When unstrained AgInTe2 (I-42d) is measured, the highest zone-centre phonon is 168 cm⁻¹ (far-infrared reflectivity). With DFT-HSE06, we obtain for AgInTe2 (I-42d) (+2.25% uniaxial strain along [110]) (remark: without LO-TO splitting) a top optical phonon of 165 cm⁻¹.
Calculations on In2Ga2BAs5 (I-4m2) with DFT-PBEsol (remark: without LO-TO splitting) yield a top optical phonon of 515 cm⁻¹.